{"formula": "L12 Pd3Ti", "case": "Co_Pd, 1/24 substitution", "xc": "PBEsol", "remark": "doubtful", "density of states N(E) averaged over approximately E_F ± 0.4 eV [states/eV per atom]": 0.333}
{"formula": "AlGa2BAs4", "sg": "Cm", "case": "(010) surface plane, 7.7 Å thick layer", "xc": "PBEsol", "electron affinity (EA) [eV]": 4.35}
{"formula": "YZnIn6", "sg": "P4/mmm", "case": "Sn substituting for In (site 1 of 2), 1 in 24", "xc": "r2SCAN", "density of states N(E) averaged over approximately E_F ± 0.4 eV [states/eV per atom]": 0.456}
{"formula": "tetragonal yttrium dicarbide", "xc": "MS-PBEl", "density of states N(E) averaged over approximately E_F ± 0.4 eV [states/eV per atom]": 0.253}
{"formula": "PdY2Ca", "sg": "P4/mmm", "xc": "PBEsol", "density of states N(E) averaged over approximately E_F ± 0.4 eV [states/eV per atom]": 1.165}
{"formula": "V2CdZnO7", "sg": "C2", "xc": "PBEsol+U", "remark": "doubtful: it includes the strain energy of another functional's geometry", "mixing enthalpy with respect to C2/m Cd2V2O7 and C2/m Zn2V2O7 [meV/atom]": 7.305}
{"formula": "VZnAgO4", "sg": "I-4", "case": "(100) surface plane, 12.6 Å thick layer", "xc": "PBEsol", "E_surf [J m-2]": 0.47}
{"formula": "BaMgAu", "sg": "P-6m2", "case": "neutral C interstitial, 24-atom cell", "xc": "PBEsol", "density of states N(E) averaged over approximately E_F ± 0.4 eV [states/eV per atom]": 0.649}
{"formula": "Zr5TaZn4", "sg": "P4/mmm", "case": "neutral Zr vacancy (site 1 of 3), 40-atom cell", "xc": "r2SCAN", "mean outward relaxation of the nearest neighbours around the defect [angstrom]": -0.136, "maximum host-atom displacement [angstrom]": 0.244}
{"formula": "RbCsHCl", "sg": "R3m", "xc": "HSE06", "cell parameter a [angstrom]": 4.627, "unit-cell edge length c [angstrom]": 22.91, "ρ_calc [g cm⁻³]": 2.990, "mean NN distance [angstrom]": 3.211, "minimum interatomic distance [angstrom]": 3.151}
{"formula": "B2 GaRh", "sg": "Pm-3m", "xc": "GAM", "calculated electronic band gap [eV]": 0.00}
{"formula": "MoWCr2N4", "sg": "P-6m2", "case": "(11-20) surface plane, 4.2 Å thick layer", "xc": "PBEsol", "density of states N(E) averaged over approximately E_F ± 0.2 eV [states/eV per atom]": 0.741}
{"formula": "H3OBr", "case": "neutral Va_Br in a sheet, 35-atom supercell, referenced to the pure elements", "xc": "PBEsol", "formation energy E_f [eV]": 3.97}
{"formula": "Pd2Cu2Ag3", "sg": "Cm", "xc": "EAM (force field)", "cell volume per atom [Å^3/atom]": 15.0}
{"formula": "BeGeN2", "sg": "Pna21", "case": "(100) surface, 7.7 Å film", "xc": "HISS", "calculated electronic band gap [eV]": 3.23, "measured": "bulk BeGeN2 (Pmc21): band gap = 4.9 eV (powder, diffuse reflectance)"}
{"formula": "dicopper tin trisulfide", "sg": "Imm2", "xc": "HSE06", "remark": "doubtful", "calculated electronic band gap [eV]": 0.48}
{"formula": "CaPb2O2Cl2", "case": "Sn substituting for Pb in a sheet, 1 in 10", "xc": "PBEsol", "remark": "doubtful", "ionization potential (IP) [eV]": 5.84}
{"formula": "Y6Ge2SbSe3", "sg": "P-1", "case": "I_Se (site 2 of 2), 1/12 substitution", "xc": "HSE12s", "density of states N(E) averaged over approximately E_F ± 0.4 eV [states/eV per atom]": 0.209}
{"formula": "Mn3Cd2O8", "sg": "C2/m", "case": "(110) surface plane, 5.0 Å thick layer", "xc": "r2SCAN", "remark": "not the ground state", "magnetic moment [Bohr magnetons per atom]": 0.69}
{"formula": "Pt2Nb", "sg": "Immm", "xc": "vdW-DF3-opt1", "density of states N(E) averaged over approximately E_F ± 0.4 eV [states/eV per atom]": 0.566}
{"formula": "Sn2Au2Sb", "sg": "Cmc21", "case": "(010) surface plane, 18.8 Å thick layer", "xc": "HSE06", "work function [eV]": 4.40}
{"formula": "Cu4Bi4Hf2O8SeS3", "sg": "Amm2", "xc": "SevenNet-l3i5 (machine-learned potential)", "cell volume per atom [Å^3/atom]": 14.8}
{"formula": "WTiP2", "sg": "P-3m1", "xc": "PBEsol", "Debye temperature Θ_D from the average sound velocity [K]": 537.2}
{"formula": "La2LiSbO6", "sg": "P21/c", "case": "(010) surface plane, 5.7 Å thick layer", "xc": "vdW-DF-cx", "electron affinity (EA) [eV]": 2.71}